Calculated properties

- Gd(NO₃)(OH)₂ (space group P2₁, #4): r2SCAN mean atomic volume 10.1 A^3/atom; vs experimental value: volume = 10.11 Å³/atom (296 K, diffraction)
- LBO (lithium triborate) (space group Pna2₁, #33): rVV10 mean atomic volume 9.0 A^3/atom; vs experimental value: volume = 8.95 Å³/atom (223 K, diffraction)
- TiBr4 (space group Pa-3): SCAN cell parameter a 11.344 angstrom; vs experimental value: a = 11.27 Å (D1_1 (SnI4 type), diffraction)
- Nd3Ga3Ge2O10S3 (space group P-62c): PBEsol E_f -2.17 eV/atom